Calculated properties

| crystal | space group | system | theory | remark | result | expt. |
|---|---|---|---|---|---|---|
| La2PdRh | P4/mmm | - | HSE | doubtful: it includes the strain energy of another functional's geometry | ΔEf -0.85 eV atom⁻¹ | - |
| ZrIr2Zn | P4/mmm | +1.5% biaxial strain in the (110) plane, other dimensions held | GGA-PBEsol | - | lowest q = 0 optical phonon frequency ν_opt (minus sign if imaginary) 111.6 cm⁻¹ | - |
| CuMoPt2 | P4/mmm | - | HSE | - | bulk modulus B 236 GPa | - |
| Hg7S6Se | R3m | - | BEEF-vdW | - | cell volume per atom 28.4 Å3/atom | - |
| CTaZr3 | Pm-3m | - | HSE | - | near-Fermi-level density of states (DOS, window half-width ≈ 0.2 eV) 0.822 states/eV per atom; arithmetic mean of the Voigt and Reuss shear moduli 88.29 GPa; Hill-averaged Young's modulus 223.1 GPa; C11 271.9 GPa; C12 100.1 GPa; C44 89.90 GPa | - |
| ZnLaScCd | F-43m | - | HSE03 | - | lowest q = 0 optical phonon frequency ν_opt (minus sign if imaginary) 90.56 cm⁻¹ | - |
| ordered AlP0.5As0.25Sb0.25 | R3m | -1.5% biaxial strain parallel to (0001) | GFN1-xTB (tight binding) | - | cell volume per atom 21.8 Å3/atom | - |
| AlCTi2 | R3m | - | vdW-DF3-opt2 | - | near-Fermi-level density of states (DOS, window half-width ≈ 0.2 eV) 0.360 states/eV per atom; mean carrier speed at the Fermi energy 3.985 10⁵ m/s | - |
| 1T-S2Ti | - | shear strain of +3.38% between the [11-20] and [1-100] directions | HSE06+D3(BJ) | without LO-TO splitting | highest phonon wavenumber at q = 0 (without LO–TO splitting) 415 cm⁻¹ | - |
| Ba2IrO6Zn | Fm-3m | - | HSE | not the ground state | cell volume per atom 13.2 Å3/atom | - |
| N3Ta2W | Amm2 | - | HSE | - | computed Eg 0.00 eV | - |
| Ag3Te4V | P-43m | - | PET-OMAD-S+D3(BJ) (machine-learned potential) | - | bulk modulus B 24 GPa | - |
| ordered Rb0.5K1.5ZnSe2 | Cm | - | r2SCAN+rVV10+SOC | - | ΔEf -1.22 eV atom⁻¹ | - |
| BCl2O3RbZn2 | R32 | at 6 GPa | r2SCAN+D4 | - | computed Eg 4.42 eV | BCl2O3RbZn2 (R32) at ambient pressure: optical gap = 6.26 eV (UV absorption) |
| Na6Al2As3P | Cm | - | HSE | - | computed minimum direct band gap 1.893 eV | - |
| delafossite CuLaO2 | R-3m | +2% [11-20] uniaxial strain | LDA | - | lowest q = 0 optical phonon frequency ν_opt (minus sign if imaginary) 116.3 cm⁻¹ | - |
| Zr3Cu2AuAl3 | P-62m | - | vdW-DF-cx | - | ΔEf -0.50 eV atom⁻¹ | - |
| TaMoSe3Te | P3m1 | - | optB88-vdW | - | near-Fermi-level density of states (DOS, window half-width ≈ 0.2 eV) 0.491 states/eV per atom | - |
| InNbO3 | P4mm | - | HSE | doubtful: two programs disagree under PBEsol | c lattice constant 5.712 angstrom | - |
| Co2CuHf | P4/mmm | keeping the HfRh2Cu lattice | HSE | doubtful | lowest q = 0 optical phonon frequency ν_opt (minus sign if imaginary) 96.38 cm⁻¹ | - |
| SrMoF6 | C2/m | +1.5% biaxial strain in the (100) plane | HSE | - | net magnetic moment μ 0.25 μ_B/atom | - |
| ordered Cd0.375Hg0.25Zn0.375S | P3m1 | -1% biaxial strain parallel to (0001) | r²SCAN | without LO-TO splitting | highest phonon wavenumber at q = 0 (without LO–TO splitting) 340 cm⁻¹ | - |
| Ga6NPSb4 | C222 | - | MACE-MPA-0 (machine-learned potential) | - | cell volume per atom 24.6 Å3/atom | - |
| AgCa6Pt | Amm2 | +0.75% [010] uniaxial strain | HSE12+SOC | - | cell volume per atom 33.5 Å3/atom | - |
| CdP2 | I4122 | - | GGA-PBEsol | - | cell volume per atom 21.7 Å3/atom | CdP2 (Pna21): volume = 23.07 Å³/atom (diffraction) |
| HfSiO4 | P-421m | - | HSE | - | computed Eg 4.82 eV | HfSiO4 (amorphous): band gap = 6.0 eV |
| Cu2S4TiZn | I-42m | - | HSE | - | ΔEf -0.90 eV atom⁻¹ | - |
| BaFMgO4P | C2/c | - | r²SCAN | - | cell volume per atom 13.3 Å3/atom | - |
| antiperovskite InLa3O | - | - | HSE | - | cell volume per atom 26.2 Å3/atom | - |
| IrRhCdIn | F-43m | - | r²SCAN | - | cell volume per atom 16.4 Å3/atom | - |
| ordered Cd0.8Zn0.2Te | I-4m2 | - | LDA | - | directional harmonic mean hole mass ⟨1/mh*⟩⁻¹ 0.142 m_e | - |
| Mg2N2Sr | P-3m1 | -1% biaxial strain parallel to (0001) | r²SCAN | - | lowest q = 0 optical phonon frequency ν_opt (minus sign if imaginary) 140.2 cm⁻¹; direction-averaged lattice contribution to the thermal conductivity at 300 K 12.51 W m-1 K-1; phonon thermal conductivity κph in the plane normal to c at 300 K 14.26 W m-1 K-1; lattice thermal conductivity in the c direction at 300 K 9.023 W m-1 K-1; lattice thermal conductivity (κxx + κyy + κzz)/3 at 300 K with one isotope per element 12.75 W m-1 K-1 | - |